DFT results

HfTiSe2Te2 in #10, +2% uniaxial strain along [010] / rVV10 / lattice constant a: 6.485 Å / lattice constant b: 3.849 Å / lattice constant c: 6.567 Å / density: 6.489 g/cm³ / mean distance to the nearest neighbour: 2.702 Å / shortest distance from Hf to its first shell of neighbours: 2.703 Å
cherepanovite (rhodium monoarsenide) / DFT (r2SCAN) / lattice constant a: 5.676 Å / lattice constant b: 3.612 Å / lattice constant c: 6.091 Å / density: 9.459 g/cm³ / mean distance to the nearest neighbour: 2.426 Å / mean distance from Rh to its 10 nearest neighbours: 2.704 Å; vs measured: a = 5.65, b = 3.58, c = 6 Å (on the paper's own axes), density = 9.72 g/cm³ (cherepanovite)
CaMgAu2 in C2/m / DFT (r2SCAN) / lattice constant a: 8.070 Å / lattice constant b: 4.665 Å / lattice constant c: 5.403 Å / density: 8.646 g/cm³ / mean distance to the nearest neighbour: 2.841 Å / mean distance from Au to its 10 nearest neighbours: 2.991 Å
InAl2N3 in P-3m1, +2% uniaxial strain along [1-100] / DFT (r2SCAN) / lattice constant a: 3.041 Å / lattice constant c: 7.442 Å / density: 5.953 g/cm³ / mean distance to the nearest neighbour: 2.088 Å / shortest distance from N to its first shell of neighbours: 2.048 Å / longest distance from N to its first shell of neighbours: 2.288 Å
SrMoSe4 in I41/a / DFT (r2SCAN) / lattice constant a: 6.611 Å / lattice constant c: 16.48 Å / density: 4.605 g/cm³ / mean distance to the nearest neighbour: 2.467 Å
GaAl2NP2 in #156 / hybrid DFT (HSE06) / lattice constant a: 3.599 Å / lattice constant c: 9.004 Å / density: 3.282 g/cm³ / mean distance to the nearest neighbour: 2.149 Å / shortest distance from Ga to its first shell of neighbours: 1.967 Å / longest distance from Ga to its first shell of neighbours: 1.967 Å
MgHfSiO5 in #9, at 4 GPa / DFT (r2SCAN) / lattice constant a: 6.889 Å / lattice constant b: 8.243 Å / lattice constant c: 7.255 Å / density: 5.475 g/cm³ / mean distance to the nearest neighbour: 1.753 Å / shortest distance from Mg to its first shell of neighbours: 1.947 Å
SrTaO3 in #74 / DFT (r2SCAN) / lattice constant a: 5.691 Å / lattice constant b: 8.046 Å / lattice constant c: 5.709 Å / density: 8.043 g/cm³ / mean distance to the nearest neighbour: 2.153 Å
AlBNP in #156, at 10 GPa / DFT (r2SCAN) / lattice constant a: 3.104 Å / lattice constant c: 5.214 Å / density: 3.158 g/cm³ / mean distance to the nearest neighbour: 1.747 Å / shortest distance from P to its first shell of neighbours: 1.941 Å / longest distance from P to its first shell of neighbours: 1.941 Å
ScW5 in P2/m / DFT (r2SCAN) / lattice constant a: 4.490 Å / lattice constant b: 4.525 Å / lattice constant c: 5.333 Å / density: 16.28 g/cm³ / mean distance to the nearest neighbour: 2.725 Å / mean distance from Sc to its 14 nearest neighbours: 2.966 Å
Sc3In2GaN6 in #156 / DFT (r2SCAN) / lattice constant a: 3.493 Å / lattice constant c: 16.19 Å / density: 5.031 g/cm³ / mean distance to the nearest neighbour: 2.073 Å / shortest distance from In to its first shell of neighbours: 2.137 Å / longest distance from In to its first shell of neighbours: 2.189 Å
MgCu2GeTe4 in #121, +4.5% biaxial strain in the (001) plane / DFT (r2SCAN) / lattice constant a: 6.445 Å / lattice constant c: 11.29 Å / density: 5.199 g/cm³ / mean distance to the nearest neighbour: 2.648 Å / shortest distance from Te to its first shell of neighbours: 2.611 Å / longest distance from Te to its first shell of neighbours: 2.867 Å